First-principles data

In experiments on WCaO4 (scheelite, I41/a), the bulk modulus is 74 GPa (powder, ADXRD in diamond-anvil cell). WCaO4 in I41/amd, No. 141 was studied in GGA-PBE, where its bulk modulus B equals 70 GPa.
Ir2PtPdSi4 in Pm was studied in PET-MAD-S 1.6 (machine-learned potential), where its bulk modulus B equals 180 GPa.